Within SCAN, Rb3ClBr2 (space group P-3m1, No. 164) is found to have an atomic volume of 39.1 Å^3/atom.
Within MACE-MPA-0 (machine-learned potential), Ba2Bi2Se7 (space group Imma, No. 74) is found to have a lowest zone-centre optic mode frequency (negative when imaginary) of -105.4 1/cm.
Within r2SCAN+rVV10, SnC2N2Se2 (space group P-1, No. 2) (at 2 GPa) is found to have a first-shell Sn bond distance (max.) of 2.301 Å and a (V − V_0)/V_0 of -9.056 %.
Within r2SCAN, NaCaHfNbO6 (space group F-43m) (on the lattice of NaSrHfNbO6) is found to have a nearest-neighbor distance averaged over all atoms of 2.160 Å and a Ca-site bond length averaged over the 12 nearest neighbours of 2.851 Å.
Within HSE06+BSE, NaLaZr2O6 (space group R3, No. 146) (-2.25% uniaxial strain along [1-100], other dimensions held) (remark: doubtful) is found to have an E_b (lowest direct exciton) of 0.630 eV, an energy of the lowest optically active exciton of 5.101 eV and a 589 nm refractive index with excitonic contributions included of 2.176.
Within PET-MAD-S 1.6+D3(BJ) (machine-learned potential), CsNa2PSe4 (space group I-42m, No. 121) is found to have a Hill-averaged shear modulus G_H of 8.68 GPa, an E_Hill of 23.17 GPa, a c11 of 45.51 GPa, a c12 of 20.92 GPa, a c13 of 12.89 GPa and a c33 of 31.42 GPa.
Within vdW-DF-C09, RuCrAs2 (space group Pmc21, No. 26) is found to have a density of states within about 0.2 eV of the Fermi energy of 0.733 states/eV per atom, a spin polarisation of the electronic states near the Fermi level of 4.90 % and a highest spin moment of any atom of 2.072 μ_B.
Within r2SCAN+rVV10, monoclinic CBr4 (remark: doubtful) is found to have a hole eff. mass (directional harmonic avg.) of 5.302 m₀.
C4MnNO5 (space group C2/c) was studied in r2SCANh, where its calculated smallest direct gap equals 3.371 eV.
Within MACE-MPA-0 (machine-learned potential), Zr2RuGe2 (space group P4/mbm, No. 127) (remark: doubtful: it relaxed to a cell whose proportions differ from the given one's by over 8%) is found to have an atomic volume of 17.5 Å^3/atom.
Within AM05, B2 CoFe (space group Pm-3m) (remark: doubtful: it includes the strain energy of another functional's geometry) is found to have an enthalpy of formation of -0.02 eV per atom.
VRhPtPd (space group P4mm, No. 99) was studied in PET-OMat-S (machine-learned potential), where its Hill-averaged shear modulus G_H equals 78.98 GPa, its E_Hill equals 209.5 GPa, its c11 equals 353.7 GPa, its c12 equals 101.3 GPa, its c13 equals 149.2 GPa and its c33 equals 302.8 GPa.
Within r2SCAN+SOC, Zr2CoNi3Ge3 (space group Amm2, No. 38) (+2% biaxial strain in the (001) plane) is found to have an atomic volume of 14.5 Å^3/atom.
Within OFR2, CrPt7 (space group Fm-3m, No. 225) is found to have a net spin moment of 0.46 μ_B/atom.
Within r2SCAN+rVV10, β-PbO (space group Pbcm, No. 57) (+2% uniaxial strain along [010], other dimensions held) is found to have a photon energy at which the absorption coefficient reaches 10 μm⁻¹ of 2.988 eV, a reflectance at 589 nm of 21.91 %, an optical constant n at 589 nm of 2.760, an extinction coefficient at 589 nm of 0.000, an optical constant n at 193 nm of 1.932 and an extinction coefficient at 193 nm of 1.541. As measured, unstrained PbO (Pbcm) has a refractive index of 2.61 (mineral optics).
Within HSE06, Ca3Lu3As2PS3 (space group Cm) (remark: doubtful) is found to have a conduction-band effective mass of 0.29 m₀.
Tl2VSCl5 (space group I4mm, No. 107) (+1% biaxial strain in the (001) plane) was studied in PBEsol+DMFT, where its largest long-lived d-shell local moment in the paramagnetic state equals 0.036 μ_B and its largest instantaneous d-shell magnetic moment equals 1.625 μ_B.
SnPt3Te8 (space group P2/m, No. 10) was studied in r2SCAN-L (remark: doubtful: it includes the strain energy of another functional's geometry), where its energy relative to the ordered P-3m1 structure equals 3.075 meV per atom.
Within PBEsol, Ta7Ni (space group I4/mmm) is found to have a density of states within about 0.2 eV of the Fermi energy of 0.724 states/eV per atom, a Hill-averaged shear modulus G_H of 73.28 GPa, an E_Hill of 197.0 GPa, a c11 of 314.7 GPa, a c12 of 149.9 GPa and a c13 of 173.3 GPa.
Within DD-RSH-CAM, C16H16N2Te4 (space group P-1, No. 2) is found to have a calculated band gap of 1.76 eV.
Within r2SCAN+SOC, Hf2ZrTi3Sn3 (space group Amm2) is found to have an atomic volume of 20.5 Å^3/atom.
FeP (space group I4/mmm, No. 139) was studied in r2SCAN, where its bulk modulus B_0 equals 109 GPa. In experiments on FeP (MnP-type orthorhombic, Pnma), the bulk modulus is 205 GPa (high-pressure diffraction).
PdAg2Sn4 (space group C2/m, No. 12) was studied in r2SCAN+SOC, where its density of states within about 0.2 eV of the Fermi energy equals 0.344 states/eV per atom.
MgGeAs2 (space group I-42d, No. 122) was studied in TASK, where its conduction-band effective mass equals 0.18 m₀.
Within PBEsol+D3(BJ), Au2CdSnS4 (space group I-42m, No. 121) is found to have a lowest zone-centre optic mode frequency (negative when imaginary) of -41.76 1/cm.
Ta11W (space group Cmmm, No. 65) was studied in EAM (force field), where its bulk modulus B_0 equals 201 GPa.
rhombohedral CdSnO3 was studied in PBEsol, where its atomic volume equals 13.1 Å^3/atom.
Ag5Au2 (space group C2/m, No. 12) was studied in rSCAN, where its density of states within about 0.2 eV of the Fermi energy equals 0.261 states/eV per atom.
Within r2SCAN, B19 TiAu (space group Pmma, No. 51) (-1.5% uniaxial strain along [010]) is found to have an atomic volume of 16.8 Å^3/atom. Measurements on unstrained TiAu (Pm-3m) find a volume of 17.23 Å³/atom (diffraction).
Within HISS, Cd5Hg3Se6Te2 (space group R3m, No. 160) is found to have a calculated smallest direct gap of 0.540 eV.
NbFe6Ge4Si2 (space group P6/mmm) was studied in HSE06 (remark: doubtful: this method may have relaxed the cell to another structure than the given one), where its enthalpy of formation equals -0.08 eV per atom.
Within LDA, Pr2O2S (space group P-3m1, No. 164) is found to have a net spin moment of 0.80 μ_B/atom.